formula	symmetry	case	functional	result	expt.
LiCrO2	R3m	-	r2SCAN+U	volume 8.8 Å³/atom	LiCrO2 (R-3m): volume = 8.76 Å³/atom (diffraction)
KBiClF₇	C2/m	start: HSE06	G₀W₀@HSE06	least direct gap by G0W0 from HSE06 6.80 eV; excess of the least direct gap over the band gap by G0W0 from HSE06 0.00 eV	-
Ba₂Zr₅O₉	P4/mmm	-	DFT (r2SCAN)	energy of formation -3.22 eV/atom	-
MnBrCl	Pmn21	-	r2SCAN+U+rVV10	energy of formation -1.42 eV/atom	-
NaVW2O8	P2/c	-	r2SCAN+U	density 6.71 g/cm³; energy above competing phases -14 meV/atom	-
Cs3Cu2Br5	P21/m	-	DFT (LDA)	volume 32.6 Å³/atom	Cs3Cu2Br5 (Pnma): volume = 35.68 Å³/atom (diffraction)
Pd₃BrCl₅	P1̄	gap: HSE06, wavelength: 2000, thickness: 500	r2SCAN+rVV10 with independent particles and HSE06's gap, at 2000 nm	refractive index at 2000 nm 2.21; birefringence at 2000 nm 0.640	-
La₈Ni₂Sb₅	P1	-	DFT (r2SCAN)	energy of formation -1.06 eV/atom	-
pyrite-type PdSb₂	-	-	DFT (PBE)	energy of formation -0.34 eV/atom	-
Pa₂TiO₆	C2/c	-	DFT (r2SCAN)	volume 12.6 Å³/atom	-
Zn3As2	P42/nmc	-	HSE06 with spin-orbit coupling	excess of the least direct gap over the band gap by HSE06 with spin-orbit coupling 0.00 eV; narrowing of HSE06's band gap by spin-orbit coupling 0.08 eV	-
BiCoO₃	P2₁/c	-	r2SCAN+U	largest atomic moment 2.56 μB; magnetisation 0.27 T; size of the spin polarisation at Fermi level 15 %; lead of parallel spins over the best other order 9 meV per magnetic atom	BiCoO3 (tetragonal perovskite, P4mm): ordered moment = 3.24 μB (for Co, 5 K, neutron powder diffraction)
Tl₂Au₂ThTe₄	I4̄2d	-	r2SCAN+rVV10	net moment 0.00 μB/atom	-
Mn2PtO6	P42/mnm	-	r2SCAN+U	density 7.57 g/cm³; energy above competing phases 6 meV/atom	-
Mn2Hf3O8	C2/m	-	DFT (PBE)	energy of formation -2.69 eV/atom	-
MoTc2N2	R3m	-	DFT (r2SCAN)	net moment 0.00 μB/atom	-
ordered Mg₀.₅Cd₀.₅I₂	Cm	-	r2SCAN+rVV10	volume 42.8 Å³/atom	-
LiCr2BO8	P-4	-	hybrid DFT (HSE06)	calculated band gap 4.08 eV	-
PuO2(OH)2	Pc	-	r2SCAN+rVV10	calculated band gap 1.42 eV	-
LiMnRuBr₆	P312	double counting: following, kelvin: 600	PBEsol+DMFT at 600 K	magnetic ions' share of the states at the poorer edge of that gap 76 %	-
KLiCd₃S₄	R3m	-	HSEsol	energy of formation -0.98 eV/atom	-
K₂CoO₃	Cmcm	-	hybrid DFT (HSE06)	calculated band gap 2.37 eV	-
VOF₂	P4/nmm	-	r2SCAN+rVV10	calculated least direct gap 1.20 eV	-
KAu₃S₂	R3̄m	-	r2SCAN+rVV10	energy of formation -0.38 eV/atom	-